Computed values

formula; symmetry; system; method; volume [Å³ per atom]; lab value
Hg6Mg2S5Se3; P3m1; ε_biax = -2.4% in the (11-20) plane; r²SCAN; 26.0; -
GaIn2La3; P-3m1; -; r2SCAN+rVV10; 29.1; -
BBaN3Sr2; P4/mmm; -; BEEF-vdW; 19.6; -
monoclinic CBr4; C2/c; at 6 GPa; r2SCAN+D3(BJ); 22.6; CBr4 (C2/c) at ambient pressure: volume = 31.88 Å³/atom (diffraction)
C30H20; P-1; -; r2SCAN+D4; 9.7; -
CeCu2Si2; I4/mmm; under 8 GPa pressure; r²SCAN; 15.2; CeCu2Si2 (I4/mmm) at ambient pressure: volume = 16.59 Å³/atom (198 K, diffraction)
Ca3PdGa3Ge2; P-62m; +2% biaxial strain in the (0001) plane; r²SCAN; 20.9; -
C18H10S4; P-1; -; r2SCAN+rVV10; 11.9; -
AlTa5; Cmmm; -; MACE-MPA-0 (machine-learned potential); 17.7; -
C4H12Br4FeAs; F-43m; under 1 GPa pressure; r2SCAN+rVV10; 13.8; -
Rb2CaMgSb2; P-4m2; -; HSE06; 37.5; -
Ag2Co2In3Sb3; P3m1; under 8 GPa pressure; r²SCAN; 19.6; -